When a Ru-for-Co substitution in RhCo (P-6m2, No. 187) (1-in-18 replacement) is calculated with GGA-PBEsol, the length of lattice vector a is 2.623 Å, the unit-cell edge length c is 4.139 Å, the mean dopant-site bond length (CN = 12) is 2.613 Å and the lattice volume change on a per-atom basis is 0.441 %.
When a F-for-O substitution (site 5 of 8) in NbVMoO8 (Cm, No. 8) (dopant: F, 6.25%) is calculated with GGA-PBEsol (remark: doubtful), the M_tot per cell is 0.389 Bohr magnetons and the largest atomic spin magnetic moment is 0.114 Bohr magnetons.
We ran r2SCAN+rVV10 on SnSiC2 (P-6m2, No. 187) and found that its highest Γ-point phonon frequency of the simulation cell is 1021 cm⁻¹.
We ran r²SCAN on the (11-20) face of In3P2As (P3m1, No. 156) (4.2 Å slab) and found that its surface formation energy is 0.54 J m-2.
We ran HSE03 on ScNbP2Br2 (Pm, No. 6) and found that its calculated Eg is 1.02 eV.
We ran HSE06@PBE on the (11-20) surface of Cd2SSe (P3m1) (8.4 Å film) and found that its calculated Eg is 2.57 eV.
When a S-for-Br substitution in LaSeBr (Pnma, No. 62) (dopant: S, 25%) is calculated with MS2, the calculated maximum gap around the Fermi energy is 1.200 eV and the calculated energy of the lowest unoccupied state relative to the highest occupied state is 0.125 eV.
When a sheet of FeOCl (Pmmn) (2 layers) is calculated with LDA+U (remark: not the ground state), the magnetic moment per atom is 1.67 Bohr magnetons per atom.
We ran GGA-PBE on B27-TiB and found that its length of lattice vector a is 6.114 Å, its unit-cell parameter b is 3.053 Å, its unit-cell edge length c is 4.567 Å, its mass per unit volume is 4.572 g cm⁻³, its mean nearest-neighbor separation is 2.082 Å and its shortest interatomic distance is 1.811 Å. As measured, it has a = 6.14, c = 4.57 Å (polycrystal, Debye-Scherrer X-ray powder diffraction, on the paper's own axes) and a density of 4.565 g/cm³ (X-ray density).
When the (100) face of Mg2SnSiN4 (I-4, No. 82) (11.8 Å slab) is calculated with TPSS, the electron affinity χ is 4.97 eV.
When a (10-10) film of NiCdSn2 (about 7 Å thick (on the ordered crystal's own axes), with Ga for the outermost Sn) is calculated with GGA-PBE, the work function is 4.03 eV.
When a sheet of HfSSe (C2/m) (3 layers) is calculated with PBE+D3(BJ), the cleavage energy is 0.42 J m-2.
When a Pt-for-Pd substitution in PdCd3 (Pm-3m, No. 221) (1-in-8 replacement) is calculated with GGA-PBE, the density of states N(E) averaged over approximately EF ± 0.4 eV is 0.323 states/eV per atom.
When a Te-for-Se substitution (site 5 of 7) in Sn4SSe7 (P3m1, No. 156) (1-in-21 replacement) is calculated with PBE0@PBE, the calculated maximum gap around the Fermi energy is 1.549 eV and the calculated energy of the lowest unoccupied state relative to the highest occupied state is 1.549 eV.
When a neutral Ti-site vacancy in WTiC2 (R-3m, No. 166) (supercell of 28 atoms) is calculated with LDA, the density of states N(E) averaged over approximately EF ± 0.4 eV is 0.300 states/eV per atom.
When fcc Cu is calculated with EAM (force field), the isotropic shear modulus μ (Hill approximation) is 47.88 GPa, the Young's modulus (Voigt–Reuss–Hill average) is 128.9 GPa, the C11 is 171.3 GPa, the C12 is 124.0 GPa, the C44 is 76.50 GPa and the polycrystalline Poisson's ratio ν (Hill average) is 0.346. When it is measured, the shear modulus is 48.3 GPa (293 K, isotropic aggregate), the Young's modulus is 120 GPa (293 K, soft), the C11 is 168 GPa (fcc, single crystal, 298 K), the C12 is 121 GPa (single crystal, 300 K), the C44 is 75.39 GPa (single crystal, 300 K) and the Poisson's ratio is 0.343 (annealed).
When the (010) face of B3AlP2As2 (Cm, No. 8) (6.8 Å slab) is calculated with HSE06+D3(BJ), the calculated smallest direct gap is 1.403 eV.
We ran HSE06@PBE on the (11-20) surface of LaAgO2 (R-3m) (7.6 Å film) and found that its calculated Eg is 3.86 eV.
We ran r²SCAN on the (11-20) surface of ilmenite NaSbO3 (R-3) (10.7 Å film) and found that its surface formation energy is 1.24 J m-2.
When cubic perovskite BaZrO3 is calculated with r²SCAN, the calculated maximum gap around the Fermi energy is 3.667 eV and the calculated energy of the lowest unoccupied state relative to the highest occupied state is 3.667 eV. Experimentally, it has a band gap of 4.8 eV (cubic perovskite, powder, UV-visible spectroscopy).
When NbWSe4 (Cm, No. 8) is calculated with PET-OMat-S (machine-learned potential) (remark: doubtful: it includes the strain energy of another functional's geometry), the formation energy per atom is -0.68 eV atom⁻¹.
We ran WC on Hf4CN3 (Cmmm, No. 65) and found that its density of states N(E) averaged over approximately EF ± 0.4 eV is 0.265 states/eV per atom.
We ran rSCAN on KZnBi (P4/nmm, No. 129) (remark: doubtful: it includes the strain energy of another functional's geometry) and found that its formation energy per atom is -0.33 eV atom⁻¹.
We ran PBE+D3(BJ) on a neutral O interstitial defect in SnPtS2Se2 (P3m1, No. 156) (24-atom host supercell, chemical potentials taken from the elemental phases) and found that its energy of formation is -0.66 eV.